## zincblende aluminum phosphide(110) surface, slab thickness = 5.8 Å
HSE06@PBE results
calculated band gap: 1.1 eV
expt.: bulk AlP (zincblende, F-43m): band gap 2.42 eV (300 K, indirect)

## 1T-hafnium disulfide (P3̄m1)
optB88-vdW results
calculated band gap: 1.0 eV
expt.: band gap 1.96 eV (indirect)

## silver, slab cut parallel to the (101̄0) plane, ~7 Å thick, outermost Ag replaced by Au
LDA (VWN) results
calculated band gap: 0.0 eV

## Si2GeSn (Pmma), (100) surface, 4.0 Å film, hydrogen-capped
GGA-PBE results
calculated band gap: 1.2 eV

## MgPd, slab cut parallel to the (110) plane, roughly 9 angstroms thick
GGA-PBE results
calculated band gap: 0.0 eV

## silver indium selenide (P4/nmm)
GGA-PBEsol results
calculated band gap: 0.0 eV
expt.: AgInSe2 (I-42d): band gap 1.18 eV

## CdHgS2 (Pca21), (100) surface, 3.6 Å film
HSE06@PBE results
calculated band gap: 2.3 eV

## low cristobalite (silica), (100) slab, slab thickness = 10.1 Å
GGA-PBEsol results
calculated band gap: 2.3 eV
expt.: bulk SiO2 (quartz, P3121): band gap 9.0 eV (approximate)

## ordered In₀.₅Al₀.₅P₀.₂₅As₀.₇₅(010) surface (Cm), slab thickness = 6.2 Å
PBE0@PBE results
calculated band gap: 1.6 eV

## niobium pentoxide (Pmmn)
HSE06@PBE results
calculated band gap: 4.2 eV
expt.: Nb2O5 (phase not stated): band gap 3.4 eV (n-type)

## BaNi₂P₂(101) surface (I4/mmm), slab thickness = 11.3 Å
GGA-PBE results
calculated band gap: 0.0 eV
expt.: bulk BaNi2P2 (I4/mmm): band gap 0 eV (a metal, no gap)

## LuScP2 (P4/mmm)
LAK results
calculated band gap: 0.0 eV

## LaYAl₂O₆ (R32)
rSCAN results
calculated band gap: 5.1 eV

## TaNb₂Al₉(001) surface (Immm), slab thickness = 5.7 Å
WC results
calculated band gap: 0.0 eV

## LiBiO3 (R-3c)
HSE06@PBE results
calculated band gap: 1.7 eV
expt.: LiBiO3 (Pccn): optical gap 1.63 eV (diffuse reflectance)

## Zr₂As₃PS₁₂ (Pm)
HSE06@PBE results
calculated band gap: 1.9 eV

## zirconium triselenide (P2₁/m)
r2SCAN+rVV10 results
calculated band gap: 0.6 eV
expt.: optical gap 1.25 eV (ZrSe3 type)

## ordered Mg₀.₅Zn₀.₅O, slab cut parallel to the (110) plane, ~8 Å thick ({100} of the parent cubic lattice), outermost Zn replaced by Hg
GGA-PBE results
calculated band gap: 0.0 eV

## Al₂GeSiO₇(010) surface (Cm), slab thickness = 11.8 Å
HSE06@PBE results
calculated band gap: 4.8 eV

## B1 sodium chloride
r2SCANh results
calculated band gap: 6.5 eV
expt.: band gap 8.8 eV (single crystal, approximate, from Wannier-Mott exciton series limit)

## TiPtSi(001) surface (Pnma), slab thickness = 3.7 Å
GGA-PBE results
calculated band gap: 0.0 eV

## HfZrV4H8 (I-4)
r²SCAN results
calculated band gap: 0.0 eV

## Al₂CTe, slab cut parallel to the (112̄0) plane, around 7 Å in thickness, indices relative to the ordered structure's axes, outermost Te exchanged for Se
WC results
calculated band gap: 0.9 eV

## InGa₂Sb₃(100) surface (I4̄m2), slab thickness = 8.7 Å
PBEsol+D3 results
calculated band gap: 0.6 eV